First-principles data

formula  symmetry  case  functional  remark  result  observed
trigonal SnTe2 (tin ditelluride)  P-3m1  -  r²SCAN  -  electronic density of states near the Fermi level (within about 0.2 eV) 0.508 states/eV per atom; Fermi velocity averaged over the Fermi surface 8.199 10⁵ m/s  -
rhombohedral Ag3K3SbAs  R3m  at 4.5 GPa  r²SCAN+SOC  -  computed band-gap energy 1.0 eV  -
orthorhombic Ag3Au2  Immm  +5.4% shear strain between [010] and [100]  EAM (force field)  -  E(ε) − E(0) 7.683 meV atom⁻¹; shear stress τ 2.720 GPa  -
Fe7Mn3PdNi3  P4mm  -  GGA-PBEsol  doubtful  average volume per atom 11 Å³ per atom  -
triclinic C4H12Br6O4Ta2  P-1  at 0.5 GPa  rVV10  doubtful: two programs disagree under rVV10  average electron effective mass 7.71 m0  -
monoclinic ZnHgCd2S4  Pm  -3% biaxial strain in the (001) plane  SevenNet-l3i5+D3(BJ) (machine-learned potential)  -  average volume per atom 23 Å³ per atom  -
orthorhombic FeV3N  Cmcm  -  MACE-MPA-0 (machine-learned potential)  without LO-TO splitting  maximum zone-center phonon frequency (no LO-TO splitting) 460 cm⁻¹  -
tetragonal pentaerythritol (C5H12O4)  -  at 4 GPa  HSE06+D3  -  average volume per atom 6 Å³ per atom  C5H12O4 (I-4) at ambient pressure: volume = 7.49 Å³/atom (15 K, diffraction)
C8H9NSe  P-1  at 0.5 GPa  HSE06+D3(BJ)  -  lowest optical phonon frequency at Γ (imaginary shown as negative) 50.59 cm⁻¹  -
rhombohedral MgNdPO  R-3m  -  GGA-PBEsol  -  heat of formation -2.0 eV atom⁻¹  -
CuAu-ordered GaP0.5As0.5  -  -2% biaxial strain in the (001) plane  PET-OMat-S (machine-learned potential)  -  E(ε) − E(0) 6.601 meV atom⁻¹; ⟨σ∥⟩ (tension positive) -2.469 GPa  -
monoclinic In6AuNiCoPd  Pm  -3% biaxial strain in the (001) plane  PET-OMat-S (machine-learned potential)  -  E(ε) − E(0) 16.05 meV atom⁻¹; ⟨σ∥⟩ (tension positive) -4.383 GPa  -
CsCl-type ZrPt  -  -  GGA-PBEsol  -  computed band-gap energy 0.0 eV  ZrPt (A3): band gap = 0 eV (a metal, no gap)
monoclinic AuPt3Hf4  Pm  -  SevenNet-0 (machine-learned potential)  without LO-TO splitting  maximum zone-center phonon frequency (no LO-TO splitting) 130 cm⁻¹  -
SrPd2Pb2  P4/nmm  -  HISS  -  electronic density of states near the Fermi level (within about 0.2 eV) 0.429 states/eV per atom  -
monoclinic Mg2PbSeTe2  Cm  -  r²SCAN  -  directionally averaged hole effective mass (harmonic mean) 0.698 m0  -
triclinic C14H12N2O4  P-1  at 1.5 GPa  PET-OMAD-S+D3(BJ) (machine-learned potential)  -  average volume per atom 8 Å³ per atom  C14H12N2O4 (P-1) at ambient pressure: volume = 9.71 Å³/atom (173 K, diffraction)
ε-Fe2N-type ditungsten carbide  -  +2% biaxial strain in the (11-20) plane  r²SCAN  -  average volume per atom 13 Å³ per atom  -
orthorhombic AlZnNO  Pmc2_1  -  GGA-PBEsol  -  heat of formation -1.6 eV atom⁻¹  -
AgPd4Sn  F-43m  -  GGA-PBEsol  -  VRH Poisson's ratio 0.392; vL (polycrystal) 4.215 km s⁻¹; aggregate shear-wave velocity VS 1.776 km s⁻¹; Debye characteristic temperature from elastic data 233.7 K  -
trigonal Zn3MgS3Te  P3m1  -  PET-MAD-S 1.6+D3(BJ) (machine-learned potential)  -  lowest optical phonon frequency at Γ (imaginary shown as negative) 24.20 cm⁻¹  -
tetragonal BiPd6Pb  P4/mmm  -  BEEF-vdW  doubtful: the k-mesh, or the interpolation on it, may be too coarse  electronic density of states near the Fermi level (within about 0.2 eV) 0.533 states/eV per atom  -
tetragonal Cd5Ag  I4/mcm  -  r²SCAN  -  volumetric mass density 8.429 g/cm3; mean nearest-neighbor separation 2.855 Å; length of lattice vector a 6.948 Å; unit-cell parameter c 10.94 Å; average Cd-site bond length (first coordination sphere) 3.038 Å  -
hexagonal CoPt2TiGe2  P-6m2  -  r²SCAN  doubtful  average volume per atom 15 Å³ per atom  -